First-principles data

[GGA-PBEsol] monoclinic ordered Rb₀.₅Li₀.₅F in C2/c, +1% axial strain in the [100] direction: unit-cell edge length a = 5.845 Å, b-axis lattice constant = 11.09 Å, unit cell dimension c = 7.757 Å, calculated density = 3.467 g/cm³, average nearest-neighbor distance ⟨dNN⟩ = 2.074 Å, d_min(Li–first shell) = 1.812 Å; vs lab value: Rb0.5Li0.5F (C2/c): a = 5.83, b = 11.16, c = 7.86 Å (diffraction, on the paper's own axes)